DFT results

tetragonal Rh2TiGe (rhodium titanium germanide) [I4/mmm], (114) slab by DFT-r2SCAN → surface formation energy 1.96 J/m²
triclinic intermetallic ScCo7Ga16 [P1] by DFT-r2SCAN (remark: the magnetic order is undecided) → magnetic moment 0.01 Bohr magnetons per atom
orthorhombic Y3NbO7 (yttrium niobium oxide) [C222_1] by DFT-r2SCAN → heat of formation -3.64 eV/atom
tetragonal Ba2PtGaO2 (barium platinum gallium oxide) [P4/nmm] by DFT-r2SCAN → incompressibility 89 GPa
tetragonal Cu2BeGeSe4 [I-42m] by DFT-r2SCAN → heat of formation -0.43 eV/atom
Sm2ReBC [Pnma], (010) surface by DFT-r2SCAN → surface formation energy 1.33 J/m²
wolframite-type zinc molybdenum oxide by DFT-HSE06 → calculated min. direct gap 3.55 eV, calculated band-gap energy (incl. SOC) 3.54 eV [experiment: band gap = 3.22 eV (wolframite), band gap = 3.17 eV (powder, diffuse reflectance)]
Dy2Co2Sn [Immm] by DFT-r2SCAN → heat of formation -0.38 eV/atom
orthorhombic BeGaVO4 (beryllium gallium vanadium oxide) [Pnma] by DFT-r2SCAN → heat of formation -2.52 eV/atom
RbScO2 [P212121], (100) surface by DFT-r2SCAN → surface formation energy 1.05 J/m²
TiWO5 [Cmcm] by r²SCAN+U → mean atomic volume 16.9 Å³/atom
(24-1) monoclinic BaCu8In7O15F surface [Cm] by DFT-r2SCAN → surface formation energy 0.67 J/m²
monoclinic Na4YNbO6 (sodium yttrium niobium oxide) [C2], neutral missing Nb atom (v_Nb) by DFT-PBEsol → change in net magnetic moment per vacancy 1 μ_B
monoclinic Y23AgAl8O48 (yttrium silver aluminum oxide) [Pm] by DFT-r2SCAN → ρ_calc 4.99 g/cm3, energy above the lowest-energy combination of other phases 43 meV atom⁻¹, cohesive energy of the solid 6.88 eV/atom
SrBeSi [P63/mmc], compare: mixture by RPBE against the same mixture relaxed again → RPBE energy relative to the mixture of competing phases 46 meV atom⁻¹
cubic Na2LiY2B3N6 [Pn-3m] by DFT-r2SCAN → electronic contribution to the dielectric constant from r2SCAN 4.56